orthorhombic W2NiPt [Pmmm] was studied in DFT-PBEsol, where its bulk modulus K equals 304 GPa. Pb4Cd2TeSSe4 [C2] (+0.8% biaxial strain in the (100) plane) was studied in hybrid DFT (HSE06), where its distance from Se to its farthest first-shell neighbor equals 3.212 angstrom. cubic V2CrFe [Fm-3m] (applied [110]–[001] shear of +1.5%) was studied in BEEF-vdW, where its computed energy band gap equals 0.0 eV. Within DFT (r2SCAN), PdZrF6 [R-3] (at 3 GPa) is found to have an electronic DOS in a window of about ±0.2 eV centered on the Fermi energy of 1.097 states/eV per atom. Within DFT (r2SCAN), tetragonal Hf2Al [I4/mmm] is found to have an elastic tensor component C13 of 109.6 GPa, an elastic tensor component C33 of 138.6 GPa, an elastic tensor component C44 of 119.2 GPa, a Poisson's ratio from the Hill-averaged bulk and shear moduli of 0.305, a longitudinal sound velocity vl (polycrystalline) of 4.232 km s⁻¹ and a S-wave velocity of the polycrystalline material of 2.241 km s⁻¹. Within PET-OMat-S+D3(BJ) (machine-learned potential), monoclinic C6H14O5 [C2] (under 1.5 GPa) is found to have an average volume per atom of 7 Å³/atom. Experimentally, C6H14O5 (C2) at ambient pressure has a volume of 7.92 Å³/atom (296 K, diffraction). Within HISS, tetragonal Sc4Bi2PSe [P4/mmm] is found to have an electronic DOS in a window of about ±0.2 eV centered on the Fermi energy of 0.224 states/eV per atom, a modulus of rigidity (Hill average) of 51.84 GPa, an aggregate Young's modulus Y (VRH) of 128.1 GPa, an elastic tensor component C11 of 180.3 GPa, an elastic tensor component C12 of 30.18 GPa and an elastic tensor component C13 of 31.58 GPa. Within DFT-PBEsol, TaRhAu [I4mm] (-2.4% biaxial strain in the (001) plane) is found to have a reflectance at 589 nm of 45.84 %, a refractive index at 589 nm of 4.658, an extinction coefficient κ (λ = 589 nm) of 1.546, a refractive index at 193 nm of 1.667 and an extinction coefficient κ (λ = 193 nm) of 2.384. Within DFT (r2SCAN), hexagonal Ru7Ir [P-6m2] is found to have a mass density of 13.69 g/cm³, a mean nearest-neighbor separation of 2.643 angstrom, a unit-cell edge length a of 2.710 angstrom, a c of 17.15 angstrom and a mean Ir-site bond distance (CN = 12) of 2.701 angstrom. Within WC, rhombohedral ordered Sr0.5Ca0.5SO4 [R-3] (+0.8% uniaxial strain parallel to [0001]) is found to have an electron effective mass m* of 0.50 m_0. orthorhombic Al8N7As [Fmm2] was studied in hybrid DFT (HSE06), where its computed energy band gap equals 1.9 eV. β-TeO2 [Pbca] (+1.6% uniaxial strain along [001]) was studied in rev-vdW-DF2, where its electron effective mass m* equals 0.52 m_0. Within DFT-PBEsol, trigonal Ce2S2Te [P-3m1] is found to have a softest optical mode frequency at q = 0 (negative if unstable) of 77.29 cm^-1. Within hybrid DFT (HSE06), Pb4CdS3Se2 [I4/mmm] (-2.4% uniaxial strain along [001]) is found to have an average lateral strain of 0.257 %. trigonal CuAl5 [P-3m1] was studied in hybrid DFT (HSE06), where its computed energy band gap equals 0.0 eV. Within PET-OMAD-S (machine-learned potential), hexagonal La2Pt8NiPd [P6/mmm] (biaxial ε∥ = +1%, (10-10) plane) is found to have a total energy per atom referenced to zero strain of 2.979 meV/atom and an average of the two in-plane principal stresses (tension taken as positive) of 2.627 GPa. tetragonal Ti2Co4CuNi [P4/mmm] (under 10 GPa) was studied in DFT (r2SCAN) (remark: doubtful), where its electronic DOS in a window of about ±0.4 eV centered on the Fermi energy equals 0.486 states/eV per atom, its DOS spin polarization near EF equals -73.96 % and its maximum site-projected spin moment equals 1.081 μB. monoclinic CaPdGa [P21/c] (biaxial ε∥ = +2%, (100) plane) was studied in hybrid DFT (HSE06), where its computed energy band gap equals 0.0 eV. Within rev-vdW-DF2, orthorhombic ordered GeS0.5Se0.5 [Pmn21] is found to have an average volume per atom of 22 Å³/atom. Within DFT (r2SCAN), monoclinic Cs2Hg2S3 [C2/m] is found to have a directionally averaged hole effective mass (harmonic mean) of 0.621 m_0. orthorhombic ScMn2B6 [Immm] (ferromagnetic (110) planes stacked antiferromagnetically) was studied in DFT (r2SCAN), where its mass density equals 4.683 g/cm³ and its mean nearest-neighbor separation equals 1.884 angstrom. Within LAK, orthorhombic AgCNTe [Pnnm] is found to have a directionally averaged hole effective mass (harmonic mean) of 0.493 m_0 and a median optical transition energy of 5.457 eV. AgAu5Cu [Imm2] was studied in hybrid DFT (HSE06), where its computed energy band gap equals 0.0 eV. PtNb2S6 [C2/m] was studied in rev-vdW-DF2, where its average volume per atom equals 19 Å³/atom. Ti2NbMoCo4Al4 [Cm] was studied in SevenNet-l3i5 (machine-learned potential), where its formation energy from the elements equals -0.4 eV per atom. Within hybrid DFT (HSE06), rhombohedral ordered Al0.5Ga0.5 [R-3m] (ε_biax = -1.5% in the (0001) plane, all other strains zero) is found to have an electronic DOS in a window of about ±0.2 eV centered on the Fermi energy of 0.328 states/eV per atom and a mean Fermi velocity ⟨vF⟩ of 16.32 10⁵ m/s. Within DSH+SOC, hexagonal Hg2NI [P63/mmc] (in the Hg2NBr lattice) is found to have a computed energy band gap of 2.1 eV. Within r2SCAN+SOC, tetragonal Ba2SrFeO6 [I4/m] is found to have an electronic DOS in a window of about ±0.2 eV centered on the Fermi energy of 0.469 states/eV per atom, a maximum site-projected spin moment of 2.478 μB and a maximum absolute site-resolved orbital moment m_orb of 0.004 μB. Within PET-OMat-S (machine-learned potential), tetragonal La5InSe4 [I4/m] is found to have a formation energy from the elements of -1.7 eV per atom. tetragonal CO2 [P42/mnm] (under 1 GPa) was studied in HSE06+D3, where its average volume per atom equals 14 Å³/atom. Experimentally, CO2 (Pa-3) at ambient pressure has a volume of 14.82 Å³/atom (150 K, diffraction). Within DFT (r2SCAN), trigonal W2Si [P-31m] (biaxial ε∥ = +2%, (0001) plane) is found to have an electronic DOS in a window of about ±0.2 eV centered on the Fermi energy of 0.407 states/eV per atom, a total energy per atom referenced to zero strain of 8.599 meV/atom and an average of the two in-plane principal stresses (tension taken as positive) of 3.800 GPa. Within GW (G0W0 from r2SCAN), trigonal Na2MnF6 [P-31m] (ferromagnetic (10-10) planes stacked antiferromagnetically) is found to have a computed energy band gap of 7.2 eV.